Simulation summary

| compound | space group | system | functional | remark | result | experiment |
|---|---|---|---|---|---|---|
| rhombohedral francium chromium selenide FrCrSe$_2$(11$\bar{2}$0) surface | No. 166 | 3.9 Å thick film | HISS | - | net spin moment 0.75 μB per atom | - |
| orthorhombic La$_4$PdPt$_3$P$_2$As$_2$O$_4$ | No. 42 | - | PBEsol+DMFT | - | maximum long-time d-shell magnetic moment in the paramagnetic phase 0.029 Bohr magnetons; highest instantaneous on-site magnetic moment of the d electrons 0.757 Bohr magnetons; QP mass enhancement 1.004 | - |
| orthorhombic MgPd$_6$Zn$_5$ intermetallic | No. 65 | neutral magnesium-on-zinc antisite defect (site 3 of 3), 36-atom host supercell, chemical potentials taken from the elemental phases | HSE06 | doubtful: it includes the strain energy of another functional's geometry | E$_f$ -0.28 eV | - |
| tetragonal hafnium germanide Hf$_2$Ge(101) surface | No. 140 | 6.1 Å thick film | HSE06 | - | calculated bandgap energy 0.00 eV | bulk Hf2Ge (I4/mcm): band gap = 0 eV (metallic, no gap) |
| ScTi2Co3 | P4/mmm | - | SevenNet-0 (machine-learned potential) | - | VRH shear modulus G 28.30 GPa; isotropic Young's modulus in the Voigt–Reuss–Hill (VRH) scheme 79.61 GPa; elastic constant C$_{11}$ 185.6 GPa; elastic constant C$_{12}$ 118.5 GPa; elastic constant C$_{13}$ 125.5 GPa; elastic constant C$_{33}$ 166.7 GPa | - |
| stannite Cu2ZnGeS4 | I-42m | Co_{Cu}, substitution level 1/10 | r²SCAN | doubtful: the run may have ended in a false, metastable or unconverged electronic or spin state | average nearest-neighbor distance at the 4-coordinate dopant site 2.254 angstrom | - |
| tetragonal Na$_3$BrI$_2$(110) surface | No. 139 | 15.7 Å thick film | GGA-PBEsol | - | specific surface energy 0.11 J/m^2 | - |
| hexagonal manganese germanide Mn$_2$Ge | No. 194 | - | LDA | - | density of states within about 0.4 eV of the Fermi energy 1.020 states/eV per atom; spin polarization around the Fermi energy -20.47 %; max. atomic spin moment m$_s$ 2.388 Bohr magnetons | - |
| TlHgGaF6 | P312 | - | optB88-vdW | doubtful: it includes the strain energy of another functional's geometry | E$_{form}$ -2.15 eV/atom | - |
| monoclinic molybdenum fluoride MoF$_5$ | No. 15 | neutral argon interstitial, supercell size: 36 atoms | r²SCAN | - | total spin moment per cell 6 Bohr magnetons; max. atomic spin moment m$_s$ 1.072 Bohr magnetons | - |
| In2GeSTe2 | P3m1 | - | r²SCAN | - | elastic constant C$_{33}$ 23.92 GPa; elastic constant C$_{44}$ 15.29 GPa; isotropic Poisson ratio (VRH) 0.303; longitudinal wave speed c$_L$ in a polycrystal 2.837 km/s; S-wave velocity of the polycrystalline material 1.508 km/s; Debye temperature from elastic constants 166.6 K | - |
| In7P5Sb2 | R3m | neutral P vacancy (site 4 of 5), 42-atom cell, from the pure elements | N12 | doubtful: it includes the strain energy of another functional's geometry | E$_f$ 2.45 eV | - |
| corundum-type In$_2$O$_3$ | - | lithium substitutional on indium, with 25% lithium | vdW-DF-cx | - | total spin moment per cell 2 Bohr magnetons; max. atomic spin moment m$_s$ 0.369 Bohr magnetons | - |
| Cs3SbTe3 | R3m | Zn substituting for Sb, 1 in 4 | HSE06 | - | calculated widest DOS gap near the Fermi level E$_F$ 1.775 eV; total spin moment per cell 1 Bohr magnetons; max. atomic spin moment m$_s$ 0.125 Bohr magnetons | - |
| trigonal KRuTeO$_6$ | No. 149 | - | r2SCAN+D3(BJ) | not the ground state | max. atomic spin moment m$_s$ 1.738 Bohr magnetons | - |
| trigonal InAlPSb(11$\bar{2}$0) surface | No. 156 | 8.5 Å thick film | r²SCAN | - | specific surface energy 0.43 J/m^2 | - |